Calculated properties

NaScAg<sub>2</sub>Cl<sub>6</sub> (No. 146), at 1.5 GPa; SevenNet-l3i5 (machine-learned potential); volume: 24 Å³ per atom
CoIrPt<sub>2</sub>Cu<sub>2</sub> (No. 12); MACE-MPA-0 (machine-learned potential); volume: 14 Å³ per atom
ScRh<sub>4</sub>In<sub>3</sub> (No. 47), -1.5% uniaxial strain along [010]; CHGNet 0.3.0 (machine-learned potential); volume: 17 Å³ per atom
Sc3Al2N5 (I-4m2); r2SCAN+rVV10; volume: 13 Å³ per atom
ZnAt<sub>2</sub> (No. 122); DFT-HSE06; volume: 44 Å³ per atom
Pt<sub>2</sub>Co<sub>2</sub>GeSi<sub>3</sub> (No. 6); PET-OMAD-S (machine-learned potential); volume: 13 Å³ per atom
CuAgHgSiS<sub>4</sub> (No. 82); mBEEF; volume: 21 Å³ per atom
ZnPbH6 (R-3m); PET-OMat-S (machine-learned potential); volume: 9 Å³ per atom
RbKNaSb (No. 164); SCAN; volume: 39 Å³ per atom
SiGeO4 (I-4); SevenNet-l3i5 (machine-learned potential); volume: 16 Å³ per atom
C20H20AsF6O4S12 (P-1), at 1 GPa; r2SCAN+D3(BJ); volume: 11 Å³ per atom; vs measured: C20H20AsF6O4S12 (P-1) at ambient pressure: volume = 12.47 Å³/atom (293 K, diffraction)
ZrMnO4 (P21/c), at 3 GPa; DFT-r2SCAN; volume: 11 Å³ per atom
Sn<sub>3</sub>Ge<sub>3</sub>Si<sub>2</sub> (No. 160); DFT-r2SCAN; volume: 26 Å³ per atom
ScPt<sub>6</sub>Ag (No. 123), +1.6% biaxial strain in the (001) plane; MACE-MPA-0 (machine-learned potential); volume: 16 Å³ per atom
15R-zinc sulfide, +4.5% biaxial strain in the (0001) plane; DFT-PBEsol; volume: 20 Å³ per atom; vs measured: unstrained ZnS (15-layer polytype, R3m): volume = 19.85 Å³/atom (diffraction)
Sc<sub>2</sub>C<sub>3</sub>N<sub>6</sub> (No. 167), at 2.5 GPa; DFT-HSE06; volume: 13 Å³ per atom